DFT results

## WRu3O8 (Cmmm)
PBE results
volume: 10.9 Å³ per atom

## rock-salt magnesium sulfide, (001) biaxial strain, ε = -1.5%
PBE results
volume: 17.4 Å³ per atom
measured: unstrained MgS (Fm-3m): volume 17.61 Å³/atom (diffraction)

## SrPbBr4 (P4/nmm)
rev-vdW-DF2 results
volume: 31.7 Å³ per atom

## Zr2Nb4C3N3 (P3m1), (10-10) biaxial strain, ε = -2.4%
SevenNet-0 (machine-learned potential) results
volume: 11.4 Å³ per atom